First-principles data

| crystal | symmetry | system | observed | theory | remark | result |
|---|---|---|---|---|---|---|
| antimony(III) fluoride (SbF3) | P63/mmc | - | - | r2SCAN | doubtful | hole effective mass (harmonic mean over directions) 1.820 m0 |
| MgGeO3 | P21/m | at 4 GPa | MgGeO3 (Pbca) at ambient pressure: optical gap 5.68 eV (polycrystal, 295 K, diffuse reflectance) | DD-RSH-CAM | - | theoretical bandgap 7.37 eV |